With MACE-MPA-0 (machine-learned potential), we obtain for B2 HfOs ((111)-plane biaxial strain: +2%) a cell volume per atom of 17.7 A^3/atom. Measurements on unstrained HfOs (Pm-3m) find a volume of 16.99 Å³/atom (diffraction).